Calculated properties

[DFT (PBEsol)] tetragonal In4N2AsSb (P-4m2, #115), +1.5% uniaxial deformation along [100]: atomic volume = 22.5 Å³ per atom
[DFT (PBEsol)] ZrPt3Ge4 (Pm): formation energy = -0.49 eV/atom
[optB86b-vdW] MoNbSeTe3 (P3m1) (remark: doubtful: it includes the strain energy of another functional's geometry): formation energy = -0.43 eV/atom
[GW (G0W0 from HSE06)] cubic SnBa6O8 (Fm-3m, #225): computed electronic band gap = 3.14 eV
[MACE-MPA-0 (machine-learned potential)] monoclinic SnSr2S3 (C2/c, #15): modulus of rigidity (Hill average) = 25.33 GPa, Hill-averaged Young's modulus = 63.51 GPa, ν_H = 0.254, polycrystalline longitudinal elastic wave velocity v_l = 4.409 km s⁻¹, shear sound speed (polycrystalline) = 2.533 km s⁻¹, Debye temperature (elastic) = 278.0 K
[DFT-LDA] ZrPdSi (Pnma): atomic volume = 15.8 Å³ per atom
[r²SCAN+rVV10] rhombohedral GeIn2Te4 (R-3m, #166), at the lattice parameters of GeBi2Te4: DOS within ~0.2 eV of E_F = 0.187 states/eV per atom
[v2-sregTM] cubic ordered Nb3In0.5Ga0.5 (Pm-3, #200) (remark: doubtful: the cell's symmetry or starting geometry may have kept it from a lower structure): DOS within ~0.2 eV of E_F = 1.464 states/eV per atom
[r²SCAN+D3(BJ)-ATM] monoclinic C5H4N2S2 (P21/m, #11): formation energy = 0.04 eV/atom
[PBEsol+DMFT] monoclinic Ag3Fe2NiIr (Cm, #8): largest screened d-shell local moment in the paramagnetic phase = 2.705 Bohr magnetons, highest instantaneous on-site magnetic moment of the d electrons = 2.853 Bohr magnetons
[HSE06 hybrid DFT] trigonal Mn6C (P-31m, #162): K_0 = 340 GPa
[HSE06 hybrid DFT] orthorhombic Sr2Ta2O7 (strontium pyrotantalate) (Cmc21, #36), -1.5% uniaxial deformation along [010]: computed electronic band gap = 4.49 eV; vs expt.: unstrained Sr2Ta2O7 (Cmcm): band gap 4.6 eV
[DFT (PBEsol)] ScVO3 (Pnma), +1% uniaxial strain along [010]: computed electronic band gap = 0.00 eV
[DFT (PBEsol)] orthorhombic SnCu2Se2Te (Imm2, #44): computed electronic band gap = 0.00 eV
[DFT-LDA] Hf3V2C3N2 (I4/mmm): computed electronic band gap = 0.00 eV
[SCAN+rVV10] tetragonal AuCs5O2Se (P4/mmm, #123): formation energy = -1.24 eV/atom